Computed values

DFT-r2SCAN gives RhNb in #51 a mean atomic volume of 15.6 Å^3/atom. As measured, RhNb (P4/mmm) has a volume of 15.38 Å³/atom (diffraction). DFT-r2SCAN predicts that Ge2Sn2S3Se in #166 has a mean atomic volume of 22.6 Å^3/atom. DFT-r2SCAN predicts that Ca2LaInS4 in P2/m has a mean atomic volume of 25.6 Å^3/atom. DFT-r2SCAN predicts that Cu2AlRh in #25 (ε_biax = -2% in the (001) plane) has a mean atomic volume of 12.6 Å^3/atom. DFT-r2SCAN gives La4Ni3PtO10 in P-1 (-3% biaxial strain in the (001) plane) a mean atomic volume of 12.7 Å^3/atom. DFT-r2SCAN gives GaHgSbSe in #160 a mean atomic volume of 29.2 Å^3/atom. GFN1-xTB (tight binding) predicts that ZrS3 in #63 (external pressure of 4.5 GPa) (remark: doubtful: it relaxed to a cell whose proportions differ from the given one's by over 8%) has a mean atomic volume of 17.8 Å^3/atom. DFT-r2SCAN gives CsBH2F2 in #115 (Pmm2 ordered phase, 67% dissimilar pairs) a mean atomic volume of 17.5 Å^3/atom. PET-OMAD-S (machine-learned potential) predicts that Ag10Te4SeS in #5 has a mean atomic volume of 24.5 Å^3/atom. DFT-HSE06 predicts that In6Mg2SrBa in #21 (ε_biax = -4.5% in the (001) plane) has a mean atomic volume of 27.2 Å^3/atom. SCAN+rVV10 gives AgRh3Ir2 in #156 a mean atomic volume of 14.0 Å^3/atom. PET-OMAD-S (machine-learned potential) predicts that ZnAg2SiS4 in #7 (-1.5% uniaxial deformation along [010]) has a mean atomic volume of 20.1 Å^3/atom. DFT-PBEsol gives Ni2Mn3Cr in #38 a mean atomic volume of 10.4 Å^3/atom. r²SCAN+D3(BJ) gives C34H54Te2 in #2 (remark: doubtful: the cell isn't fully relaxed) a mean atomic volume of 8.5 Å^3/atom. optB86b-vdW predicts that rock-salt LaSb in #225 has a mean atomic volume of 34.3 Å^3/atom. Measurements on it find a volume of 34.35 Å³/atom (diffraction). DFT (LDA) predicts that ZnS in #194 has a mean atomic volume of 15.5 Å^3/atom. When ZnS (10-layer polytype, P63mc) is measured, the volume is 19.76 Å³/atom (diffraction). PET-MAD-S 1.6 (machine-learned potential) predicts that Cu6Ta7 in #166 has a mean atomic volume of 14.9 Å^3/atom. DFT-PBEsol predicts that Ti2NbO6 in #136 has a mean atomic volume of 10.8 Å^3/atom. r²SCAN+D3(BJ) predicts that Be2F3I in #8 (+1% uniaxial deformation along [010]) has a mean atomic volume of 18.8 Å^3/atom. DFT-HSE06 gives In2PdIrMg4 in #187 a mean atomic volume of 19.6 Å^3/atom. DFT-PBEsol predicts that SnAgPd2 in #47 has a mean atomic volume of 16.4 Å^3/atom. r²SCAN+D3(BJ) gives Si2HCl5 in #14 a mean atomic volume of 26.1 Å^3/atom. DFT-r2SCAN gives CdCu2GeS2Te2 in #42 a mean atomic volume of 24.0 Å^3/atom. DFT-PBEsol gives Sb4N6Se in #58 a mean atomic volume of 20.6 Å^3/atom.